r²SCAN+rVV10, against HSE06's band edges gives a H_{i} center in BeCdPo2 in #122 a defect donor level below the conduction band edge of 0.60 eV, an EA − EV of 0.52 eV, a deepest defect level measured from the nearest band edge of 0.52 eV and a defect formation energy of interstitial hydrogen in the +1 charge state for EF at the top of the valence band of 1.36 eV.

r²SCANh gives B2O3 in #174 a volume of 14.2 Å³/atom. Experimentally, B2O3 (P3121) has a volume of 9.05 Å³/atom (diffraction).

DFT (r2SCAN) gives SbAs7O20 in P1 a volume of 11.9 Å³/atom.

r²SCAN+rVV10 gives K2Pd3Ge3 in #129 a compression modulus of 42 GPa.

DFT (r2SCAN) predicts that Y2CoSiI2 in #160 has a volume of 27.9 Å³/atom.

DFT (r2SCAN) gives BiTe in P-3m1 a formation energy of -0.23 eV/atom. In experiments on BiTe (P-3m1), the formation enthalpy is -34 kJ/mol (298 K, EMF of concentration cells).

DFT (r2SCAN) gives Rb2La2Ti3O10 in #14 a volume of 13.7 Å³/atom.

DFT (r2SCAN) predicts that UNbB2 in Cmcm has a net magnetization of 0.00 Bohr magnetons per atom.